| formula | space group | system | experiment | functional | remark | result |
|---|---|---|---|---|---|---|
| orthorhombic Hg2ZnSeTe2 | Imm2, No. 44 | - | - | DFT-LDA | - | average volume per atom 29 Å³/atom |
| tetragonal SiGe7 | I-42m, No. 121 | - | - | PET-OMAD-S (machine-learned potential) | - | formation energy 0.0 eV per atom |
| tetragonal TiTaCoAl5 | P4/mmm, No. 123 | - | - | PET-OMat-S (machine-learned potential) | not the ground state | K0 115 GPa |
| tetragonal Au2PdSn | I-4m2, No. 119 | - | - | WC | - | average DOS within approximately ±0.2 eV of the Fermi level 0.455 states/eV per atom; Fermi velocity averaged over the Fermi surface 6.842 10⁵ m/s |
| rhombohedral Ca2Cu3Si | R-3m, No. 166 | - | - | DFT-LDA | - | formation energy -0.3 eV per atom |
| rhombohedral Pb3ZnSTe3 | R3m, No. 160 | - | - | optB86b-vdW | doubtful: it includes the strain energy of another functional's geometry | formation energy -0.4 eV per atom |
| rhombohedral RbBaSrO6I | R3, No. 146 | - | - | r2SCAN meta-GGA | - | frequency of the lowest Γ-point optical mode (negative values denote imaginary frequencies) 33.45 cm⁻¹; average high-frequency dielectric constant 2.986; n_avg (long-wavelength limit, mean over directions) 1.728; ne − no -0.058 |
| Li2YO6I | R-3 | at 16 GPa | - | HSE06 hybrid DFT | - | calculated bandgap 5.4 eV |
| orthorhombic Cu2SnTe3 | Imm2, No. 44 | 1.5 GPa | - | HSE06 hybrid DFT | - | average volume per atom 28 Å³/atom |
| tetragonal Cd2OTe | I-42d, No. 122 | (001) plane strained biaxially by -1.5% | - | HSE06 hybrid DFT | - | calculated bandgap 0.5 eV |
| monoclinic CoAsO4 | C2/m, No. 12 | (100) plane strained biaxially by -2.4% | - | HSE06+D3(BJ) | - | average volume per atom 10 Å³/atom |
| Hg3GeO4 | P1 | - | - | SevenNet-l3i5+D3(BJ) (machine-learned potential) | without LO-TO splitting | highest-frequency Γ mode without LO–TO splitting 740 cm⁻¹ |
| HfNbPd | P4/nmm | - | - | rSCAN | - | average DOS within approximately ±0.4 eV of the Fermi level 0.736 states/eV per atom |
| rhombohedral barium stannate | R-3c, No. 167 | - | BaSnO3 (Pm-3m): volume = 13.87 Å³/atom (diffraction) | vdW-DF3-opt1 | - | average volume per atom 14 Å³/atom |
| orthorhombic GaAl2Sb3 | C222_1, No. 20 | - | - | r2SCAN meta-GGA | - | average volume per atom 29 Å³/atom |
| monoclinic Ta5Mo | C2/m, No. 12 | - | - | PET-OMat-S (machine-learned potential) | - | formation energy -0.1 eV per atom |
| Ti2Pt3Ga | P4/mmm | - | - | rVV10 | doubtful | average DOS within approximately ±0.2 eV of the Fermi level 1.046 states/eV per atom |
| AgCd2GaTe4 | I-42m | +1% biaxial strain in the (001) plane | - | PET-OMAD-S (machine-learned potential) | - | average volume per atom 32 Å³/atom |
| tetragonal CuInCl4 | I-4, No. 82 | - | - | r2SCAN+D3(BJ)+SOC | - | average volume per atom 25 Å³/atom |
| monoclinic CsSnFBr2 | P2_1/m, No. 11 | 6 GPa | - | r2SCAN meta-GGA | - | average volume per atom 26 Å³/atom |
| tetragonal Sc3Li2Zn | P4/mmm, No. 123 | - | - | MACE-MPA-0 (machine-learned potential) | - | K0 40 GPa |
| rhombohedral BaY2Si6 | R-3m, No. 166 | - | - | PET-OMat-S (machine-learned potential) | - | stiffness matrix element C44 43.03 GPa; Hill-averaged Poisson ratio 0.387 |
| tetragonal SrCaZn2Cl8 | I-4, No. 82 | [001]–[110] shear strain: +1.8% | - | r2SCAN meta-GGA | without LO-TO splitting | highest-frequency Γ mode without LO–TO splitting 290 cm⁻¹ |
| Ba2ZrTiO6 | C2/m | on the lattice of Sr2ZrTiO6 | - | SCAN+rVV10 | - | calculated direct band gap 2.999 eV |